Calculated properties

PET-OMAD-S (machine-learned potential) gives spinel ZnIn2O4 (-2% uniaxial strain along [110]) a volume per atom of 13 A^3/atom.
DFT-PBE predicts that Ba2PbHf3O9 in P4/mmm has an E_f of -3.0 eV atom⁻¹.
DFT (LDA) predicts that AlB3N4 in Pmm2 (remark: doubtful: it includes the strain energy of another functional's geometry) has an E_f of -1.3 eV atom⁻¹.
PW91 gives TaNb7N8 in Pmm2 a DOS within ~0.4 eV of EF of 0.203 states/eV per atom.
rigid-ion Morse (force field) predicts that Ba2SrCaTi4O12 in I4/mmm (-2% biaxial strain in the (110) plane) has a total energy per atom referenced to zero strain of 11.25 meV/atom and a half-trace of the in-plane stress tensor (compression negative) of -7.569 GPa.
In the lab, Pt (Fm-3m) shows a volume of 15.09 Å³/atom (diffraction). DFT-PBEsol gives face-centered cubic Pt a volume per atom of 15 A^3/atom.
MACE-MPA-0 (machine-learned potential) gives Cs2Ge2Cl3Br3 in Cm an E_f of -1.4 eV atom⁻¹.
DFT (LDA) gives Pb2HfZrO6 in P4/mmm (at 12 GPa) (remark: without LO-TO splitting) an ω_max(Γ) of 868 cm⁻¹.
PET-OMat-S+D3(BJ) (machine-learned potential) gives an atomically thin sheet of Al2TeSe (+2% biaxial strain in its plane) a total energy per atom referenced to zero strain of 6.547 meV/atom and an average in-plane stress (tensile positive) of 1.506 N/m.
PBE+D3(BJ) predicts that TaMoSe4 in P-3m1 (+1.5% biaxial strain in the (0001) plane) has a volume per atom of 21 A^3/atom.
Measurements on Cu2V2O7 (β (ziesite), C2/c) find a density of 3.869 g/cm³ (calculated from X-ray cell). DFT-PBE gives Cu2V2O7 in C2/m an a of 8.698 Å, a b-axis length of 8.325 Å, a cell length c of 5.416 Å, a mass density of 3.295 g/cm^3, an average nearest-neighbor distance ⟨dNN⟩ of 1.750 Å and a lattice angle β of the conventional cell of 118.8 °.
DFT-PBE predicts that Sc2GaN3 in P-3m1 has a volume per atom of 11 A^3/atom.
Experiment gives unstrained FeCO3 (calcite type, R-3c) an ordered moment of 5 μB (for Fe, neutron diffraction). DFT-PBEsol gives siderite (FeCO3) (-1.6% biaxial strain in the (0001) plane) a DOS within ~0.2 eV of EF of 0.912 states/eV per atom, a spin polarization near the Fermi level of -100 %, a largest local magnetic moment (spin contribution) of 3.376 Bohr magnetons, a total energy per atom referenced to zero strain of 3.832 meV/atom and a half-trace of the in-plane stress tensor (compression negative) of -3.962 GPa.
r2SCANh predicts that CdHg2STe2 in P3m1 (remark: doubtful: the run may have ended in a false, metastable or unconverged electronic or spin state) has a calculated band gap of 0.2 eV.
DFT-PBE predicts that Si2GeSn in Pmm2 (+1% biaxial strain in the (001) plane) has a volume per atom of 25 A^3/atom.
DFT-r2SCAN predicts that SnSiO4 in Cmmm (+6.75% shear strain between [001] and [010]) has a hole eff. mass (directional harmonic avg.) of 1.360 m0, a total energy per atom referenced to zero strain of 11.95 meV/atom and a shearing stress (τ) of 5.760 GPa.